Calculated properties

ZnKSH in R3̄m, #166 by PET-MAD-S 1.6 (machine-learned potential) -> formation energy -0.8 eV/atom
Hg₃Se₂Cl₂ in I2₁3, #199 by PBEsol -> calculated smallest direct gap 1.840 eV [measured: band gap = 3.2 eV (diffuse reflectance)]
ZrRhAu2 in P4/mmm by PBEsol -> density of states within about 0.2 eV of the Fermi level 1.041 states/eV per atom, mean Fermi velocity 2.348 10⁵ m/s
VCaSb₂ in R3m, #160 by PBEsol (remark: doubtful: it relaxed to a cell whose proportions differ from the given one's by over 8%) -> elastic constant C12 47.73 GPa, elastic constant C13 58.69 GPa, elastic constant C33 75.44 GPa, elastic constant C44 41.41 GPa, largest spin moment on one atom 1.609 μB, Poisson's ratio (Hill average) 0.383
AgCaSeI in R3̄m, #166 by PET-OMat-S+D3(BJ) (machine-learned potential) -> volume 28 Å³/atom
SnSi₂Ge in Cm, #8 by PBEsol -> volume 24 Å³/atom
vacancy-ordered double perovskite rubidium hexachlorozirconate by HSE06 -> volume 31 Å³/atom [measured: volume = 29.29 Å³/atom (diffraction)]
La2FeZnO6 in R-3, at 5 GPa by r2SCAN (remark: doubtful) -> lowest optical phonon at the zone centre (negative if imaginary) 16.52 cm⁻¹
TaLaN₂O in Pmc2₁, #26 by PBEsol -> elastic Debye temperature 463.9 K
Mn2CdGe in I4mm by r2SCAN+rVV10 (remark: doubtful: the cells may be in different spin or electronic states, so their differences needn't come from the stated change) -> formation energy 0.3 eV/atom
IrB₄ in R3̄m, #166 by MACE-MPA-0 (machine-learned potential) (remark: doubtful: it relaxed to a cell whose proportions differ from the given one's by over 8%) -> bulk modulus 305 GPa
Cu₂GdMg in Fm3̄m, #225 by PBEsol+SOC -> density of states within about 0.2 eV of the Fermi level 0.764 states/eV per atom, largest spin moment on one atom 6.823 μB, largest orbital moment on one atom, in size 0.034 μB
GaNbSc in P4/nmm, #129 by PBEsol -> formation energy -0.4 eV/atom
Cu₃Mg₂S₄Te in R3m, #160, -3% axial strain in the [0001] direction by rVV10 -> density of states within about 0.2 eV of the Fermi level 0.724 states/eV per atom
Ag8In3Sn in Imm2 by r2SCAN -> mean distance from Sn to its 12 nearest neighbours 3.033 Å
HfNbSe2Te2 in P-3m1 by PBEsol+DMFT -> calculated band gap 0.0 eV
Au₈VNb in Cmmm, #65 by SCAN+rVV10 -> magnetic moment 0.1 μB/atom
AlCrBi₂O₆ in R3, #146, cell parameters taken from Bi₂CrGaO₆ by SevenNet-l3i5 (machine-learned potential) -> lowest optical phonon at the zone centre (negative if imaginary) 73.66 cm⁻¹
Ag₄Ni in I4/m, #87 by WC -> density of states within about 0.4 eV of the Fermi level 0.653 states/eV per atom
boron monosulfide (BS) in P3̄m1, #164 by PBEsol on HSE06 bands with spin–orbit coupling -> electron mobility at 300 K (mean over directions) 169.5 cm²/(V s), electron mobility at 300 K (in the basal plane) 205.2 cm²/(V s), electron mobility at 300 K (along c) 98.08 cm²/(V s), hole mobility at 300 K (mean over directions) 138.7 cm²/(V s), hole mobility at 300 K (in the basal plane) 70.43 cm²/(V s), hole mobility at 300 K (along c) 275.2 cm²/(V s)
TiVSi in P4/nmm, #129, cell parameters taken from ZrTiSi by WC -> density of states within about 0.2 eV of the Fermi level 1.167 states/eV per atom
methane (CH₄) in I4̄3m, #217, P = 1.5 GPa by vdW-DF3-opt2 (remark: without LO-TO splitting) -> highest zone-center phonon 3099 cm-1
AlInNi₂Pt₂Ti₂ in P4̄m2, #115, -1% axial strain in the [001] direction by PBEsol -> density of states within about 0.2 eV of the Fermi level 0.779 states/eV per atom, energy relative to the unstrained cell 0.218 meV/atom, uniaxial stress, positive in tension -0.521 GPa
Ag2TeF6 in P-31m by HSE06 -> volume 17 Å³/atom
TiW₄Ta₂ in R3̄m, #166 by r2SCAN+SOC -> calculated band gap 0.0 eV
Cd₂RaSb₂ in P3̄m1, #164 by HSE06 -> calculated smallest direct gap 0.467 eV
CuCoW in Imm2, #44 by r2SCAN -> density of states within about 0.2 eV of the Fermi level 0.591 states/eV per atom, mean Fermi velocity 4.068 10⁵ m/s
Cd₃MgSe₄ in R3m, #160, cell parameters taken from MgCd₃S₄ by MS1 -> calculated smallest direct gap 1.555 eV
L10 NiPt in P4/mmm by PET-OMat-S (machine-learned potential) -> formation energy -0.1 eV/atom [measured: Pt0.5Ni0.5 (alloy, Fm-3m): formation enthalpy = -9.264 kJ/mol (298 K, solid solution, from solid Pt and Ni)]
ZnCdMgSe₃ in Imm2, #44 by PET-MAD-S 1.6 (machine-learned potential) -> lowest optical phonon at the zone centre (negative if imaginary) 48.25 cm⁻¹, mean lattice thermal conductivity at 300 K 7.735 W/(m K), mean lattice thermal conductivity at 300 K with a single isotope of each element 8.042 W/(m K)
MoSi2-type AlAu₂ in I4/mmm, #139 by LDA -> lowest optical phonon at the zone centre (negative if imaginary) 103.4 cm⁻¹
C54-titanium disilicide, +2.4% axial strain in the [001] direction by LDA -> density of states within about 0.2 eV of the Fermi level 0.396 states/eV per atom